Calculated properties

galena (PbS) in Fm-3m, -0.5% uniaxial strain along [110] | DFT-LDA (remark: without LO-TO splitting) | highest phonon wavenumber at q = 0 (without LO–TO splitting) 84 cm⁻¹ [experiment: unstrained PbS (Fm-3m): highest zone-centre phonon = 65.04 cm⁻¹ (300 K, zone-centre TO phonon)]
InGa3AlN5 in R3m, +1.6% biaxial strain in the (0001) plane, other dimensions held | r2SCAN meta-GGA (remark: without LO-TO splitting) | highest phonon wavenumber at q = 0 (without LO–TO splitting) 765 cm⁻¹
B3N2As in I-4m2, at 5 GPa | DFT (PBEsol) (remark: without LO-TO splitting) | highest phonon wavenumber at q = 0 (without LO–TO splitting) 1007 cm⁻¹
trigonal SnIn₂Cu₂ in P3̄m1, No. 164 | DFT (PBEsol) (remark: without LO-TO splitting) | highest phonon wavenumber at q = 0 (without LO–TO splitting) 148 cm⁻¹